Computed values

orthorhombic Hf2Zr2SiC2 [Cmcm] was studied in r2SCAN+SOC (remark: doubtful: it includes the strain energy of another functional's geometry), where its energy of mixing from Zr4SiC2 and Hf4SiC2 in the Cmcm structure equals 23.82 meV/atom.
Within r2SCAN, monoclinic AgPb2ClBr4 [C2/m] is found to have a mean electron effective mass of 0.41 electron masses.
Within r2SCAN, a neutral Sb-on-In antisite (site 2 of 3) in In3AlAs2Sb2 [P1] (32-atom cell) is found to have a theoretical gap between filled and empty levels of 0.083 eV.
Within HSEsol+SOC, the (11-20) surface of Cd2In2O5 [R3m] (3.5 Å film) is found to have an ionization potential of 6.6 eV.
Within PBEsol, Hf substituting for Y in Y2BiO2 [I4/mmm] (1 in 10) (remark: doubtful) is found to have a substitution energy of 1.1 eV.
Within LDA, monoclinic titanium tin selenide (TiSnSe4) [C2/m] is found to have a theoretical band gap of 0.0 eV.
Within HSE06, Ba2SrFeSn2O9 [P3m1] (remark: doubtful: the cell and its end members may not have kept one structure) is found to have an energy of mixing from Sr3FeSn2O9 and Ba3FeSn2O9 in the P-3m1 structure of 1.829 meV/atom.
Within r2SCAN+D3(BJ), monoclinic TaMoS3Te [Pm] is found to have a lattice constant a of 5.776 Å, a lattice constant b of 3.285 Å and a lattice constant c of 13.14 Å.
A Cd dopant on an In site (CdIn) in orthorhombic bismuth indium selenide (Bi3InSe6) [Cmc2_1] (1 in every 4 substituted) was studied in MACE-MPA-0+D3(BJ) (machine-learned potential), where its substitution energy equals 0.4 eV.
Within PBEsol, monoclinic B3AlNAsP2 [Pm] is found to have a formation energy of -0.3 eV per atom.
orthorhombic zirconium palladium antimonide (ZrPdSb) [Pnma] was studied in r2SCAN, where its lattice constant a equals 6.844 Å, its lattice constant b equals 4.333 Å, its lattice constant c equals 7.977 Å, its density equals 8.968 g/cm³, its mean distance to the nearest neighbour equals 2.744 Å and its shortest distance between two atoms equals 2.640 Å. Experiment gives it a = 6.814, b = 4.289, c = 7.87 Å (diffraction, on the paper's own axes).
rocksalt mercury polonide was studied in r2SCAN, where its bulk modulus equals 49 GPa.